According to DFT (PBEsol), cubic PbCsI3 (at 0.5 GPa) has a lattice parameter along the a axis of 6.205 Å, a crystal density of 5.010 g/cm³, a mean nearest-neighbour (NN) spacing of 3.360 Å, a minimum distance from Pb to its nearest neighbors of 3.103 Å, a longest Pb bond length in the first coordination shell of 3.103 Å and a change in cell volume of -2.674 %. Experiment gives PbCsI3 (cubic perovskite, Pm-3m) at ambient pressure a = 6.289 Å. At the PBE+D3(BJ) level, TiSnNbS6 in P3m1 (+1% uniaxial strain along [11-20]) shows a lattice parameter along the a axis of 3.462 Å, a cell parameter along the c axis of 17.02 Å, a crystal density of 4.222 g/cm³, a mean nearest-neighbour (NN) spacing of 2.482 Å, a minimum distance from Sn to its nearest neighbors of 2.525 Å and a longest Sn bond length in the first coordination shell of 2.536 Å. According to DFT (PBE), ordered Sc0.5Al0.5N in No. 123 has a lattice parameter along the a axis of 3.058 Å, a cell parameter along the c axis of 4.344 Å, a crystal density of 4.087 g/cm³ and a mean nearest-neighbour (NN) spacing of 2.162 Å. At the DFT (PBE) level, rock-salt CaS in No. 225 shows a lattice parameter along the a axis of 5.717 Å, a crystal density of 2.565 g/cm³ and a mean nearest-neighbour (NN) spacing of 2.858 Å. In experiments on it, a = 5.68 Å (NaCl type, 298 K) and the density is 2.602 g/cm³ (oldhamite, X-ray). According to DFT (PBE), VNbTa2O10 in No. 6 (uniaxial [001] strain of +0.75%) has a lattice parameter along the a axis of 3.950 Å, a lattice constant b of 3.791 Å, a cell parameter along the c axis of 12.89 Å, a crystal density of 5.730 g/cm³, a mean nearest-neighbour (NN) spacing of 1.846 Å and a minimum distance from Ta to its nearest neighbors of 1.862 Å. At the PBE+D3(BJ) level, VCl2 in No. 12 shows a lattice parameter along the a axis of 5.826 Å, a lattice constant b of 3.581 Å, a cell parameter along the c axis of 5.826 Å, a crystal density of 3.331 g/cm³, a mean nearest-neighbour (NN) spacing of 2.447 Å and a lattice angle β of the conventional cell of 92.18 degrees. Experimentally, VCl2 (P-3m1) has a density of 3.09 g/cm³ (293 K). At the DFT (PBE) level, NaLiAu2Te2 in P-3m1 shows a lattice parameter along the a axis of 4.658 Å, a cell parameter along the c axis of 8.211 Å, a crystal density of 7.309 g/cm³ and a mean nearest-neighbour (NN) spacing of 2.903 Å. At the DFT (PBEsol) level, rutile GeO2 (biaxial ε∥ = -1%, (001) plane) shows a lattice parameter along the a axis of 4.382 Å, a cell parameter along the c axis of 2.906 Å, a crystal density of 6.228 g/cm³, a mean nearest-neighbour (NN) spacing of 1.887 Å, a minimum distance from Ge to its nearest neighbors of 1.887 Å and a longest Ge bond length in the first coordination shell of 1.894 Å. Experiment gives unstrained GeO2 (rutile, P42/mnm) a = 4.394, c = 2.852 Å. Experiment gives unstrained GeO2 (tetragonal, P42/mnm) a density of 6.229 g/cm³. According to DFT (PBEsol), rhombohedral TiBaO3 has a lattice parameter along the a axis of 5.658 Å, a cell parameter along the c axis of 6.956 Å, a crystal density of 6.025 g/cm³, a mean nearest-neighbour (NN) spacing of 2.061 Å, a minimum distance from O to its nearest neighbors of 1.883 Å and a longest O bond length in the first coordination shell of 1.883 Å. As measured, it has a = 5.654, c = 6.954 Å (diffraction). As measured, TiBaO3 (P4mm) has a density of 5.9 g/cm³ (single crystal, given as specific gravity). According to DFT (r2SCAN), TaNbP2 in Imm2 (+1% biaxial strain in the (001) plane) has a lattice parameter along the a axis of 3.360 Å, a lattice constant b of 3.364 Å, a cell parameter along the c axis of 34.04 Å, a crystal density of 8.697 g/cm³, a mean nearest-neighbour (NN) spacing of 2.538 Å and a minimum distance from Nb to its nearest neighbors of 2.541 Å. According to rev-vdW-DF2, Ga2B2N3As in Pmm2 (at 8 GPa) has a lattice parameter along the a axis of 3.056 Å, a lattice constant b of 5.879 Å, a cell parameter along the c axis of 5.361 Å, a crystal density of 4.793 g/cm³, a mean nearest-neighbour (NN) spacing of 1.703 Å and a minimum distance from N to its nearest neighbors of 1.472 Å. According to DFT (PBEsol), ordered Sn0.375Ge0.625 in No. 156 (biaxial ε∥ = +1%, (0001) plane) has a lattice parameter along the a axis of 4.283 Å, a cell parameter along the c axis of 13.86 Å, a crystal density of 5.427 g/cm³, a mean nearest-neighbour (NN) spacing of 2.555 Å, a minimum distance from Ge to its nearest neighbors of 2.462 Å and a longest Ge bond length in the first coordination shell of 2.636 Å. According to DFT (PBEsol), NbHfPb2O6 in No. 123 has a lattice parameter along the a axis of 4.075 Å, a cell parameter along the c axis of 8.146 Å, a crystal density of 9.600 g/cm³, a mean nearest-neighbour (NN) spacing of 2.193 Å, a minimum distance from Hf to its nearest neighbors of 2.037 Å and a longest Hf bond length in the first coordination shell of 2.074 Å. According to DFT (PBEsol), CuLaOS in No. 129 (biaxial ε∥ = +1%, (001) plane) has a lattice parameter along the a axis of 3.975 Å, a cell parameter along the c axis of 8.288 Å, a crystal density of 6.352 g/cm³, a mean nearest-neighbour (NN) spacing of 2.366 Å, a minimum distance from S to its nearest neighbors of 2.386 Å and a longest S bond length in the first coordination shell of 2.386 Å. As measured, unstrained CuLaOS (ZrCuSiAs type, P4/nmm) has a = 3.993, c = 8.553 Å. As measured, unstrained CuLaOS (P4/nmm) has a density of 6.14 g/cm³ (measured density). At the DFT (PBEsol) level, NbYO4 in No. 115 shows a lattice parameter along the a axis of 3.555 Å, a cell parameter along the c axis of 5.346 Å, a crystal density of 6.041 g/cm³, a mean nearest-neighbour (NN) spacing of 2.088 Å, a minimum distance from O to its nearest neighbors of 2.013 Å and a longest O bond length in the first coordination shell of 2.562 Å. In experiments on NbYO4 (C2/c), the density is 5.52 g/cm³. According to DFT (PBE), PdCr8Si2Sb4 in No. 121 has a lattice parameter along the a axis of 9.774 Å and a cell parameter along the c axis of 4.793 Å.